First-principles data

Rb3K3Ag2O2 (space group P-4m2) by AM05 → formation energy from the elements -0.6 eV atom⁻¹
tetragonal Sr₂PbTiO₆ (space group No. 123) by AM05 → bulk modulus K 148 GPa
Pb2CGe (space group R3m) by PET-OMAD-S (machine-learned potential) → elastic stiffness constant C44 19.63 GPa
rock-salt muriate of potash (space group No. 225) by PBE → mean atomic volume 32 Å^3/atom [experiment: volume 31.08 Å³/atom (298 K, diffraction)]
Si5C4Ge (space group R3m), at 8 GPa by PBEsol → mean atomic volume 11 Å^3/atom
rutile germanium(IV) oxide (space group No. 136), (001) biaxial strain, ε = +1.6% by GW (G0W0@PBE) → calculated direct gap Eg,dir 4.002 eV [experiment: unstrained GeO2 (rutile, P42/mnm): band gap 4.68 eV]
monoclinic Ta₂WS₆ (space group No. 8), (001) biaxial strain, ε = +2% by PW91 → near-Fermi-level density of states (DOS, window half-width ≈ 0.2 eV) 0.549 states/eV per atom
tetragonal CoNi₂Si₆ (space group No. 139), +4.5% [001]/[100] shear strain by PBE → calculated energy gap 0.0 eV
orthorhombic Pt₂AgZn (space group No. 47), (100) biaxial strain, ε = -2% by PBEsol → unit cell dimension a 2.885 Å, unit cell dimension b 3.595 Å, cell parameter along the c axis 5.642 Å, crystallographic density Dx 15.98 g/cc, average nearest-neighbor distance 2.685 Å, min. Pt–1NN distance 2.667 Å
monoclinic ZrTa₃Si₄ (space group No. 6) by SCAN → near-Fermi-level density of states (DOS, window half-width ≈ 0.2 eV) 0.465 states/eV per atom
trigonal Zn₃SSeTe (space group No. 156), (112̄0) biaxial strain, ε = +3% by Stillinger-Weber (force field) → mean atomic volume 25 Å^3/atom
orthorhombic perovskite barium metatitanate by GW (G0W0@PBE) → calculated direct gap Eg,dir 4.095 eV [experiment: BaTiO3 (tetragonal, P4mm): smallest direct gap 3.05 eV (single crystal, 298 K, from k^2 extrapolation, optical absorption edge)]
hexagonal lanthanum(III) iodide (LaI₃) (space group No. 176) by PBE0 → calculated energy gap 3.8 eV [experiment: LaI3 (Cmcm): band gap 3.3 eV]
orthorhombic SnCdO₂ (space group No. 36) by LDA → calculated energy gap 0.2 eV
orthorhombic Cu₄In₃Sn (space group No. 25), under uniaxial strain of -1.2% in the [001] direction by r2SCAN → unit cell dimension a 3.518 Å, unit cell dimension b 4.129 Å, cell parameter along the c axis 9.691 Å, crystallographic density Dx 8.461 g/cc, average nearest-neighbor distance 2.608 Å, min. Sn–1NN distance 2.693 Å
cubic SnGe (space group No. 216) by r2SCAN → isotropic shear modulus μ (Hill approximation) 36.02 GPa, aggregate Young's modulus Y (VRH) 88.86 GPa, ΔE (vs. Pmma phase) -42.48 meV/atom, Hill-averaged Poisson ratio 0.233, Vickers hardness predicted by an empirical model 5.439 GPa, longitudinal wave speed cL in a polycrystal 4.332 km/s
hexagonal Lu₂Si₃O₉ (space group No. 193) by LDA → electron effective mass m* 0.48 m₀
hexagonal Rb₅AgTe₃ (space group No. 189) by r2SCAN (remark: doubtful) → hole effective mass mh* harmonically averaged over directions 2.880 m₀
LiPtIn2 (space group Fm-3m) by vdW-DF → calculated energy gap 0.0 eV
orthorhombic indium orthovanadate (InVO₄) (space group No. 65), at 15 GPa by PBEsol → unit cell dimension a 6.477 Å, unit cell dimension b 6.604 Å, cell parameter along the c axis 2.947 Å, crystallographic density Dx 6.054 g/cc, average nearest-neighbor distance 1.871 Å, ⟨d⟩ from the In site to its 6 NNs 2.081 Å [experiment: InVO4 (phase not stated) at ambient pressure: density 4.61 g/cm³ (crystalline phase)]
tetragonal Ru₂PtNi₉ (space group No. 123) by WC → magnetization M 0.6 Bohr magnetons per atom
MnFePtCo (space group P4mm), -3% uniaxial strain along [001] by CHGNet 0.3.0 (machine-learned potential) → energy relative to the unstrained structure 1.739 meV/atom, stress along the uniaxial loading direction (positive for tension) -1.188 GPa
trigonal In₃PAsSb (space group No. 156) by PBE → formation energy from the elements -0.2 eV atom⁻¹
rhombohedral Sc₅N₄P (space group No. 166), (112̄0) biaxial strain, ε = +3% by PBE → near-Fermi-level density of states (DOS, window half-width ≈ 0.2 eV) 0.174 states/eV per atom, average in-plane normal stress (+ tensile, − compressive) 8.940 GPa
rhombohedral InAl₄P₅ (space group No. 160), under uniaxial strain of +1% in the [0001] direction by PBEsol → mean atomic volume 22 Å^3/atom
NbWO4 (space group Pmn21) by PBE → unit cell dimension a 2.800 Å, unit cell dimension b 10.00 Å, cell parameter along the c axis 4.990 Å, crystallographic density Dx 8.099 g/cc, average nearest-neighbor distance 2.000 Å, min. O–1NN distance 1.977 Å
Cd2Zn3S5 (space group R3m), +3.6% biaxial strain in the (0001) plane, other dimensions held by PBEsol → calculated energy gap 1.3 eV
tetragonal MnFe₇N₂ (space group No. 123) by vdW-DF-cx → near-Fermi-level density of states (DOS, window half-width ≈ 0.2 eV) 1.097 states/eV per atom, spin polarization near the Fermi level -36.23 %, largest atomic spin magnetic moment 3.585 μB
monoclinic SnPtS₄ (space group No. 10), (001) biaxial strain, ε = -2% by HSE06@PBE → calculated energy gap 1.1 eV
hexagonal yttrium trichloride (YCl₃) (space group No. 176), uniaxially strained by -2.4% along [0001], zero transverse strain by r2SCAN → average nearest-neighbor distance 2.736 Å, min. Y–1NN distance 2.736 Å, longest Y–neighbour distance in the first coordination sphere 3.010 Å
Pb2TiNbO6 (space group P4/mmm) by r2SCAN → mean atomic volume 13 Å^3/atom
NaLaHf2O6 (space group I-42m) by SevenNet-l3i5 (machine-learned potential) → mean atomic volume 14 Å^3/atom